crystal & symmetry & system & method & remark & result & expt. \\
\hline
Mn3ZnN & Pm-3m & (001) in-plane biaxial strain of -1% & PBEsol & - & net magnetic moment 0.76 μB/atom & - \\
ordered Cd0.75Hg0.25O & C2/m & - & r2SCAN & doubtful: it includes the strain energy of another functional's geometry & formation energy -0.99 eV/atom & - \\
Na2TaNbO6 & R3 & - & MACE-MPA-0 (machine-learned potential) & - & volume 12.4 Å³/atom & - \\
lanthanum disilicate (La2Si2O7) & P2_1/m & (001) in-plane biaxial strain of +1% & r2SCAN & - & hole mass (harmonic mean over directions) 1.952 m_e & - \\
CsSrCl3 & P1 & +2.25% shear strain between [100] and [010] & PBE & - & calculated smallest direct gap 5.165 eV & - \\
NbMoTe4 & - & isolated sheet, biaxial strain ε∥ = -0.5% & PET-MAD-S 1.6 (machine-learned potential) & - & energy relative to the unstrained cell 0.450 meV/atom; mean in-plane stress, positive in tension -0.380 N/m & - \\
CoPt3Ge2Si2 & Pm & - & PET-OMat-S (machine-learned potential) & - & lowest optical phonon at the zone centre (negative if imaginary) 61.72 cm⁻¹ & - \\
BePb3S3Se & R3m & - & PBEsol & - & formation energy -0.39 eV/atom & - \\
Bi2As4Se6Te3 & - & isolated sheet & PBE & - & electron affinity 4.82 eV & - \\
α-ditungsten carbide & P-3m1 & - & r2SCAN & - & density 16.75 g/cm³; mean distance to the nearest neighbour 2.124 Å; lattice constant a 3.059 Å; lattice constant c 4.643 Å; shortest distance from W to another atom 2.124 Å & density = 17.2 g/cm³ (Mo2C type, pycnometer), a = 2.98, c = 4.71 Å (Cd(OH)2 type, electron diffraction) \\
magnesium iodide (MgI2) & - & isolated sheet & PBE+D2 & - & electron affinity 2.69 eV & - \\
Mg2Zn3S4Se & R3m & - & rev-vdW-DF2 & - & formation energy -1.09 eV/atom & - \\
Co3Pd & P-6m2 & - & SevenNet-0 (machine-learned potential) & - & lowest optical phonon at the zone centre (negative if imaginary) 55.21 cm⁻¹ & - \\
K6ZnTe4 & P6_3mc & - & LDA & - & hole mass (harmonic mean over directions) 0.688 m_e & - \\
monoclinic zirconia & - & +2% [001] uniaxial strain & HSE06@PBE & - & calculated band gap 5.63 eV & unstrained ZrO2 (P21/c): band gap = 5.5 eV \\
SnSi3O8 & C2 & - & HSE06 & - & calculated smallest direct gap 5.295 eV & - \\
Li2SrGa2 & I4/mmm & +1% biaxial strain in the (001) plane & PBE & without LO-TO splitting & highest zone-center phonon frequency 344 cm-1 & - \\
tungsten hexachloride (WCl6) & Im-3m & (001) in-plane biaxial strain of +1% & r2SCAN+rVV10 & - & calculated band gap 2.12 eV & - \\
Li3Pb & Fm-3m & lattice fixed to that of Li3Ge & PBEsol & - & lowest optical phonon at the zone centre (negative if imaginary) 270.7 cm⁻¹ & - \\
TaMoSSe3 & P3m1 & (0001) in-plane biaxial strain of +1% & PBE+D3(BJ) & - & lattice constant a 3.356 Å; lattice constant c 12.45 Å; density 7.464 g/cm³; mean distance to the nearest neighbour 2.525 Å; shortest distance from Ta to its first shell of neighbours 2.464 Å; longest distance from Ta to its first shell of neighbours 2.596 Å & - \\
thallium gallium diselenide (TlGaSe2) & I222 & - & PBE & - & formation energy -0.35 eV/atom & - \\
Cd5S2Se2Te & I-4m2 & -1.5% [001] uniaxial strain & PBEsol & - & lattice constant a 4.328 Å; lattice constant c 29.58 Å; density 5.463 g/cm³; mean distance to the nearest neighbour 2.601 Å; shortest distance from Se to its first shell of neighbours 2.631 Å; longest distance from Se to its first shell of neighbours 2.634 Å & - \\
FeNi & P4/mmm & lattice fixed to that of FePd & PBE & - & density of states within about 0.2 eV of the Fermi level 0.882 states/eV per atom; mean Fermi velocity 3.873 10⁵ m/s; spin polarisation near the Fermi level -61.77 %; largest spin moment on one atom 2.912 μB; Drude plasma energy (mean over directions) 6.136 eV; Drude plasma energy (in the basal plane) 6.178 eV & unstrained Fe0.5Ni0.5 (alloy, Fm-3m): ordered moment = 2.54 μB (single crystal, for Fe, 300 K, disordered, neutron scattering) \\
Ba2Cu2PSb & P-6m2 & +3% biaxial strain in the (0001) plane & PBEsol & doubtful & density of states within about 0.2 eV of the Fermi level 0.144 states/eV per atom & - \\